Computed values

* cubic Mg<sub>3</sub>P<sub>2</sub> (Pn-3m), ε<sub>biax</sub> = -1.5% in the (111) plane: HSE06@PBE calculated energy band gap 1.69 eV [measured: unstrained Mg3P2 (Ia-3): band gap 1.6 eV (approximate value)]
* cubic AuPtCs<sub>2</sub>O<sub>6</sub> (Fm-3m), pressurized to 10 GPa: r²SCAN DOS within ~0.2 eV of E<sub>F</sub> 1.010 states/eV per atom
* CdCuPF (P-6m2): LDA density ρ 5.595 g/cc, avg. NN distance r<sub>NN</sub> 2.237 Å, cell parameter a 3.875 Å, unit-cell edge length c 5.157 Å, average Cu-site bond length (5 nearest neighbors) 2.374 Å
* monoclinic NbLiO<sub>3</sub> (C2/m), uniaxial strain ε = -1.6% along [010]: HSE06@PBE calculated min. direct gap 5.605 eV [measured: unstrained NbLiO3 (R3c): smallest direct gap 4.12 eV (optical absorption)]
* cubic perovskite PbKBr<sub>3</sub>: LDA atomic volume 38.3 Å^3/atom
* rhombohedral MoVSiN (R3m), pressurized to 1.5 GPa: PBEsol DOS within ~0.2 eV of E<sub>F</sub> 0.666 states/eV per atom, average electron speed at the Fermi level 3.277 10⁵ m/s
* hcp Cu, (10-10)-plane biaxial strain: +2.25%, cell clamped out of plane: SevenNet-l3i5 (machine-learned potential) strain-induced change in total energy 11.74 meV atom⁻¹, average in-plane normal stress (+ tensile, − compressive) 6.584 GPa
* tetragonal MgHg<sub>4</sub>SeTe<sub>4</sub> (I-4): PBEsol atomic volume 32.5 Å^3/atom
* trigonal Ga<sub>3</sub>PAs<sub>2</sub> (P3m1): PBE+D3(BJ) θ<sub>D</sub> from elastic constants 355.1 K
* rhombohedral Ta<sub>2</sub>AgNaO<sub>6</sub> (R3), pressurized to 2 GPa: PBEsol atomic volume 11.8 Å^3/atom
* orthorhombic Nb<sub>2</sub>HfSi<sub>3</sub> (Cmmm): PET-OMAD-S (machine-learned potential) B<sub>0</sub> 155 GPa
* rock-salt CaS (Fm-3m): PBE+D3 harmonic average of the effective mass of holes over crystal directions 0.495 m0
* trigonal Pt<sub>3</sub>Co<sub>5</sub>Fe<sub>2</sub> (P3m1): PET-OMat-S (machine-learned potential) atomic volume 12.8 Å^3/atom
* monoclinic SiO<sub>2</sub> (C2/c), uniaxial strain ε = -1.5% along [100]: r²SCAN (remark: doubtful) harmonic average of the effective mass of holes over crystal directions 3.082 m0
* rhombohedral InCuSSe (R3m): PET-OMat-S (machine-learned potential) lowest zone-center optical phonon frequency (negative if imaginary) 46.31 cm^-1
* hexagonal Ag<sub>3</sub>Pb<sub>3</sub>AsP<sub>2</sub> (P-6): PET-OMAD-S (machine-learned potential) G<sub>Hill</sub> 20.05 GPa, VRH-averaged elastic modulus E 54.98 GPa, second-order elastic constant C<sub>11</sub> 91.59 GPa, second-order elastic constant C<sub>12</sub> 61.04 GPa, second-order elastic constant C<sub>13</sub> 60.52 GPa, second-order elastic constant C<sub>33</sub> 91.87 GPa
* In3Ga2AlP6 (Cm), +2% uniaxial strain along [100], other dimensions held: r²SCAN avg. NN distance r<sub>NN</sub> 2.428 Å, min. Ga–1NN distance 2.380 Å, maximum first-shell bond length around gallium 2.447 Å
* γ-Ge3N4 (Fd-3m): optB88-vdW atomic volume 10.4 Å^3/atom
* PtS (P42/mmc), +3% biaxial strain in the (100) plane: LDA lowest zone-center optical phonon frequency (negative if imaginary) 103.0 cm^-1
* tetragonal ZrFe<sub>2</sub>Si<sub>2</sub> (I4/mmm): PBE atomic volume 13.9 Å^3/atom
* monoclinic Nb<sub>3</sub>Sc (P2/m), uniaxial strain ε = -1% along [100]: PBE DOS within ~0.2 eV of E<sub>F</sub> 1.317 states/eV per atom, σ (uniaxial, tension positive) -0.749 GPa
* tetragonal ZrGeO<sub>4</sub> (P4/nbm): MS2 effective mass of electrons 1.03 m0
* Cd2SeTe (P3m1): SCAN (remark: doubtful: it includes the strain energy of another functional's geometry) E<sub>form</sub> -0.56 eV atom⁻¹
* trigonal Ni<sub>3</sub>PdCo<sub>2</sub> (P3m1), ε<sub>biax</sub> = -3% in the (0001) plane: PET-OMat-S (machine-learned potential) strain-induced change in total energy 29.95 meV atom⁻¹, average in-plane normal stress (+ tensile, − compressive) -14.52 GPa
* rhombohedral AlGa<sub>7</sub>N<sub>2</sub>As<sub>6</sub> (R3): PET-OMAD-S (machine-learned potential) G<sub>Hill</sub> 46.31 GPa, VRH-averaged elastic modulus E 115.5 GPa, second-order elastic constant C<sub>11</sub> 146.5 GPa, second-order elastic constant C<sub>12</sub> 55.82 GPa, second-order elastic constant C<sub>13</sub> 39.74 GPa, second-order elastic constant C<sub>33</sub> 126.7 GPa
* monoclinic GaAl<sub>3</sub>Cd<sub>2</sub>S<sub>8</sub> (C2), ε<sub>biax</sub> = +1.5% in the (010) plane: r²SCAN cell parameter a 8.035 Å, unit cell dimension b 9.952 Å, unit-cell edge length c 8.035 Å, density ρ 3.267 g/cc, avg. NN distance r<sub>NN</sub> 2.302 Å, min. Cd–1NN distance 2.562 Å
* cubic AlB<sub>3</sub>As<sub>4</sub> (P-43m): HSE06 calculated energy band gap 1.59 eV
* trigonal Ga<sub>2</sub>SeS (P3m1): SevenNet-l3i5+D3(BJ) (machine-learned potential) atomic volume 23.0 Å^3/atom
* La2Y2Sc2O9 (P3m1): r²SCAN atomic volume 13.7 Å^3/atom
* tetragonal CaF<sub>2</sub> (P4<sub>2</sub>/mnm), ε<sub>biax</sub> = +3.6% in the (001) plane: PET-MAD-S 1.6+D3(BJ) (machine-learned potential) strain-induced change in total energy 12.97 meV atom⁻¹, average in-plane normal stress (+ tensile, − compressive) 3.540 GPa
* rhombohedral Na<sub>2</sub>Sb<sub>2</sub>O<sub>3</sub>S<sub>3</sub> (R3): r²SCAN atomic volume 18.7 Å^3/atom
* 2H-WSe<sub>2</sub>, uniaxially strained by -3.6% along [0001], zero transverse strain: B3LYP calculated energy band gap 1.63 eV [measured: WSe2 (P63/mmc): band gap 1.2 eV (n-type)]